Simulation summary

[HSE06] ZnCrF6 in R-3, +2.4% uniaxial strain along [0001], other dimensions held: calculated band gap Eg = 3.2 eV
[PBE0] Al2GaInN4 in C2/m, 12 GPa: lowest zone-center optical phonon frequency (negative if imaginary) = 164.5 cm-1
[LAK] 3R-NbSe2: DOS near EF (about ±0.2 eV) = 0.902 states/eV per atom, ⟨vF⟩ = 2.337 10⁵ m/s
[PBEsol] Mo3CrW2 in Amm2: formation energy per atom = 0.0 eV per atom
[MS0] ScCd2Ge in P4/mmm: DOS near EF (about ±0.2 eV) = 0.362 states/eV per atom
[r2SCAN] Ti3Mn2Fe in P4/mmm (remark: doubtful): DOS near EF (about ±0.2 eV) = 0.742 states/eV per atom, spin polarization near EF = -55.09 %, largest atomic spin magnetic moment = 1.988 Bohr magnetons
[r2SCAN+D3(BJ)] CO2 in P42/mnm (remark: doubtful: two programs disagree under rVV10): mean atomic volume = 14 Å3/atom; vs lab value: CO2 (Pa-3): volume 14.82 Å³/atom (150 K, diffraction)
[HSE06] PbSr4Te5 in I4/m: calculated band gap Eg = 2.4 eV
[r2SCAN] K2Cd2SnTe4 in C2/m: mean K-site bond distance (CN = 14) = 4.031 Å
[r2SCAN] V2B3 in Cmcm, biaxial ε∥ = -1%, (001) plane: d_max from B to its first coordination shell = 1.756 Å, (001) out-of-plane strain = 0.362 %
[PBEsol] ordered HgS0.625Te0.375 in P3m1: lowest zone-center optical phonon frequency (negative if imaginary) = 12.36 cm-1
[HSE06] InGa4AlN6 in P3m1: calculated minimum direct band gap = 2.237 eV